Simulation summary

Calculations on strontium orthoplumbate (Sr2PbO4) (Pbam, No. 55) with HSE06 yield a theoretical least direct gap of 2.95 eV, a theoretical band gap with spin-orbit coupling of 2.76 eV, a density of 6.81 g/cm³ and an energy above competing phases of -36 meV/atom. In experiments on it, the optical gap is 1.75 eV (roughly, at room temperature, by diffuse reflectance, on a powder) and the band gap is 1.75 eV (orthorhombic Pbam, powder, 300 K, UV-Vis diffuse reflectance).
With r²SCAN, we obtain for Ti3Si(110) (P42/n, No. 86) a work function of 3.64 eV.
With r²SCAN+rVV10, we obtain for La4ON2 (R-3m, No. 166) (treated as non-magnetic) a formation energy of -1.83 eV per atom.
Calculations on Hf4BC3 (Pm-3m, No. 221) (treated as non-magnetic) with r²SCAN yield a formation energy of -0.92 eV per atom.
Calculations on Zr5Si3N (P63/mcm) with a learned potential, quasi-harmonic to first order, on a structure that the potential relaxed and DFT didn't yield a mean linear thermal expansion at 300 K by a learned potential of 7.4 10⁻⁶/K, a mean linear thermal expansion from 300 to 1000 K by a learned potential of 8.1 10⁻⁶/K, a mean Grüneisen parameter at 300 K by a learned potential of 1.63, a thermal pressure coefficient at 300 K by a learned potential of 3.53 MPa/K, a thermal expansion along a at 300 K by a learned potential of 4.3 10⁻⁶/K and a thermal expansion along b at 300 K by a learned potential of 4.3 10⁻⁶/K.
Calculations on interstitial S in SiB3 (Imma) with the study of a defect (r²SCAN, against HSE06's band edges) yield a defect's formation energy in mid-gap, under the growth that favours it of 3.20 eV and an interstitial's formation energy in mid-gap, from its element of 1.36 eV.
Calculations on the (010) face of LaYO2(O2) (Cm, No. 8) with G₀W₀@r²SCAN, with the vacuum from r²SCAN (remark: a learned potential puts a cut that couldn't be used 0.33 J/m² lower) yield an electron affinity by G0W0 at the most stable face of -0.19 eV and an ionisation energy by G0W0 at the most stable face of 5.96 eV.
With r²SCAN+rVV10, we obtain for Na2MgSnTe4 (I222) a net magnetic moment of 0.00 μB per atom.